Simulation summary

compound  space group  system  functional  result  measured
ZrTa2O7  C2  temperature: 300  Boltzmann equation in r2SCAN  directionally averaged lattice thermal conductivity κL at 300 K from the r2SCAN phonon BTE 8.09 W m-1 K-1; minimum over directions of the r2SCAN lattice thermal conductivity (LTC) at 300 K 3.57 W m-1 K-1; lattice thermal conductivity anisotropy κ_max/κ_min at 300 K (r2SCAN) 2.9; mean relative phonon linewidth at 300 K (r2SCAN) 2.5 %; coherence fraction κC/(κP + κC) at 300 K from r2SCAN BTE calculations 6.70 %  -
Rb3Zn4As4Br  Amm2  -  r²SCAN  net spin moment 0.00 μ_B/atom  -
MnGe4Te2  P-3m1  -  r2SCAN+rVV10  shear elastic modulus 27 GPa; Young's modulus 69 GPa  -
Be5O5H  Cm  -  r²SCAN  shear elastic modulus 137 GPa; Young's modulus 330 GPa  -
ordered K0.5Li0.5Si  I4_1/acd  -  r²SCAN  shear elastic modulus 10 GPa; Young's modulus 24 GPa  -
ordered Na0.5Li2.5P  P4/mmm  -  r2SCAN+rVV10  heat of formation -0.70 eV per atom  -
ordered In0.8Ga0.2N  P4_2/mnm  gap: G0W0, wavelength: 193, period: 100, width: 30, height: 150  Meep, on r2SCAN+rVV10 with the gap of G0W0 from r2SCAN  193 nm extinction ratio as a wire-grid polarizer 51.3 dB; wire-grid polarizer transmittance at 193 nm 28 %  -
ZrTc2  P6_3/mmc  -  r²SCAN  shear elastic modulus 33.8 GPa; Young's modulus 96.7 GPa  -
Lu4Bi3  I-43d  -  r2SCAN+rVV10  heat of formation -0.72 eV per atom  -
B19 MoIr  Pmma  -  G0W0 from r2SCAN  hot-electron lifetime at 2 eV (G0W0) 10.7 fs; electron inelastic mean free path λ at 2 eV in the G0W0 approximation 4.2 nm; electron inelastic mean free path λ at 5 eV in the G0W0 approximation 1.7 nm; inelastic lifetime τ of 2 eV holes in the G0W0 approximation 7.2 fs; hot-hole inelastic mean free path λh at 2 eV from one-shot GW 2.7 nm  -
Mg2SiO4  R-3  -  HSE06  heat of formation -2.91 eV per atom  Mg2SiO4 (Pnma): formation enthalpy = -2177 kJ/mol (298 K, Kubaschewski's thermochemical tables)
MnTiO4  Cmmm  -  r2SCAN+U, with PBEsol+U's ε∞  total (electronic + ionic) dielectric constant 46.2  -
KHgI3  Pna21  -  r2SCAN+rVV10  volumetric mass density 5.08 g/cm3; ΔE vs. competing phases 1 meV per atom; E_coh 2.09 eV per atom  -
BaBe5As2P2  I-4m2  temperature: 300  Boltzmann equation in PET-MAD, on a structure that the potential relaxed and DFT didn't  mean LTC at 300 K (phonon Boltzmann equation, machine-learned force field) 5.81 W m-1 K-1; maximum directional lattice thermal conductivity κ_lat at T = 300 K (BTE with MLIP force constants) 7.47 W m-1 K-1; phonon thermal conductivity κph in the direction where it is lowest, from the Boltzmann equation with an ML potential at 300 K 2.49 W m-1 K-1; lattice thermal conductivity anisotropy ratio κ_max/κ_min at 300 K (BTE, machine-learned potential) 3.01; MLIP-BTE average κ_lat at 300 K with no isotope scattering 5.82 W m-1 K-1; mode-averaged relative phonon linewidth ⟨Γ/ω⟩ (MLFF + BTE, 300 K) 1.69 %  -
Pd3SnO8  P2_1/c  -  r2SCAN's bands fitted to HSE06's (with spin-orbit coupling)  HSE06+SOC band gap of the bands used 1.48 eV  -
GaGe2AsH2Cl2  P3m1  -  HSE06  calculated Eg^dir 1.64 eV; calculated band-gap energy (incl. SOC) 1.54 eV  -